DFT results

crystal  space group  case  method  result  measured
In3PSb2(100)  #119  9.1 Å film  PBE  surface energy 0.37 J/m²  -
ZrHfN2  #123  -  revPBE  density of states within about 0.4 eV of the Fermi level 0.326 states/eV per atom; energy of mixing from HfN and ZrN in the Fm-3m structure 1.724 meV/atom  -
L10 NiZn  P4/mmm  (110) surface, 11.5 Å film  WC  density of states within about 0.2 eV of the Fermi level 0.414 states/eV per atom  -
PdNiSi2  Pmn21  (010) surface, 16.1 Å film  r2SCAN  density of states within about 0.2 eV of the Fermi level 0.370 states/eV per atom  -
rhombohedral germanium selenide(11-20)  -  3.9 Å film  PBEsol  theoretical smallest direct gap 1.122 eV  bulk GeSe (orthorhombic layered, Pnma): smallest direct gap 1.21 eV (300 K, photoreflectance)
chalcopyrite magnesium silicon nitride(110)  -  8.2 Å film  PBE  mean distance to the nearest neighbour 1.799 Å; distance between the film's outermost nuclei 6.945 Å; shortest distance between two atoms 1.645 Å  -
Ni3CoSi8  #221  neutral Si antisite on the Ni site (SiNi), 24-atom cell, from the pure elements  SevenNet-l3i5 (machine-learned potential)  formation energy 2.65 eV  -
Al2InAsSb2  #119  neutral In self-interstitial (In_i), 30-atom cell  LDA  largest shift of a host atom 0.286 Å  -
beta-silicon nitride  #176  -  PBEsol  formation energy -1.17 eV per atom  formation enthalpy -828 kJ/mol (powder, 298.15 K, fluorine combustion calorimetry)
Bi2ScNaSb2  #38  -  PBE  lattice constant a 4.370 Å; lattice constant b 4.572 Å; lattice constant c 16.96 Å  -
Pt2Mo-type Ni2V(001)  #71  3.8 Å film  r2SCAN  work function 5.00 eV  -
AlGaIn4P6  #6  -  PBE  density 4.199 g/cm³; mean distance to the nearest neighbour 2.467 Å; lattice constant a 7.113 Å; lattice constant b 4.101 Å; lattice constant c 10.05 Å; β of the conventional cell 90.14 °  -